First-principles data

With r2SCAN, we obtain for antimony incorporated on the silicon sublattice in La3CuAl3Si2 in P31m, trigonal (1-in-6 replacement) an a of 7.317 Å, a unit-cell edge length c of 4.393 Å, an average bond length at the dopant site (9 nearest neighbors) of 3.145 Å and a relative change in mean atomic volume of 2.248 %.

With HSE06, we obtain for the (110) surface of TiVRuSn in F-43m (11.1 Å film) a density of states within about 0.2 eV of the Fermi energy of 0.123 states/eV per atom, a spin polarization around the Fermi energy of 97.87 % and a maximum local spin moment of 2.712 Bohr magnetons.

Calculations on neutral phosphorus on the antimony site in Ga3AlP3Sb in Pmm2, orthorhombic (simulation box of 32 atoms) with HSEsol+SOC yield a calculated maximum gap around the Fermi energy of 1.310 eV and a calculated E_LUMO − E_HOMO of 1.310 eV.

Calculations on Ta4Pb4SeS7 in Cm, monoclinic with PBEsol yield an atomic volume of 21.6 Å³/atom.

Calculations on NiIn4Ag in P4/mmm, tetragonal with PBEsol yield a density of states within about 0.4 eV of the Fermi energy of 0.463 states/eV per atom.

Experiment gives bulk MnS2 (Pa-3) a band gap of 2.0 eV (approximate value quoted from Zhou et al.). Calculations on a nanosheet of manganese disulphide in R-3m, rhombohedral (1-layer slab) with rMS-RPBEl yield a calculated electronic band gap of 0.00 eV.

Calculations on the (11-20) surface of Mn2ZnC in R-3m (8.4 Å film) with HISS (remark: doubtful) yield a work function φ of 4.14 eV.

Calculations on a (110)-oriented surface of TaRuAu in I4mm, tetragonal (4.7 Å thick film) with PBEsol yield a work function φ of 4.93 eV.